| Compound | Symmetry | Case | measured | Method | Remark | Result |
|---|---|---|---|---|---|---|
| tetragonal Pb2HfTiO6 | P4mm, #99 | - | - | TPSS | - | calculated direct band gap 2.822 eV |
| triclinic Bi3SbSTe5 | P1, #1 | - | - | HSE06@PBE | - | calculated bandgap 0.60 eV |
| rhombohedral LaYAl2O6 | R32, #155 | +3.6% uniaxial strain parallel to [11-20] | - | DFT-r2SCAN | doubtful: the cells may differ in a second way, such as a distortion that only some of them made, so their differences needn't come from the stated change | softest optical mode frequency at q = 0 (negative if unstable) -77.46 1/cm; ⟨ε∞⟩ 4.145 |
| GeSb2SeTe3 | - | sheet, +4% biaxial strain in its plane | - | DFT-r2SCAN | doubtful | CBM depth below vacuum 4.49 eV |
| monoclinic ZrO2 | P21/c | +2% biaxial strain in the (001) plane, other dimensions held | - | rigid-ion Morse (force field) | - | total energy per atom referenced to zero strain 18.51 meV/atom; average in-plane stress (σxx + σyy)/2 (tensile > 0) 12.02 GPa |
| Cd2C | Fm-3m | - | - | LDA+SOC | - | density of states within about 0.2 eV of the Fermi energy 0.132 states/eV per atom |
| A15 Ti3Ir | Pm-3n | -2.4% uniaxial strain along [111], other dimensions held | - | PET-MAD-S 1.6 (machine-learned potential) | - | total energy per atom referenced to zero strain 6.353 meV/atom; stress along the uniaxial loading direction (positive for tension) -5.494 GPa |
| trigonal ScGa2N3 | P3m1, #156 | - | - | DFT-PBEsol | - | formation enthalpy -0.93 eV per atom |
| antiperovskite Mn3ZnC | Pm-3m | - | ordered moment = 1.3 μB (powder, for Mn, 295 K, neutron diffraction) | DFT-PBE | - | maximum site-projected spin moment 2.399 Bohr magnetons |
| orthorhombic FeCoPtNi | Pmmm, #47 | -0.5% uniaxial strain parallel to [010] | unstrained FeCoPtNi (alloy, Fm-3m): saturation moment per atom = 1.452 μB (50 K, isothermal magnetization) | DFT-PBEsol | - | magnetization M 1.38 μB per atom |
| orthorhombic TiTaO4 | Cmmm, #65 | - | - | DFT-PBEsol | - | longest O–neighbour distance in the first coordination sphere 2.021 Å |
| monoclinic Cd5HgSe6 | Cm, #8 | +2.4% uniaxial strain parallel to [100] | - | DFT-PBE | - | calculated direct band gap 0.311 eV |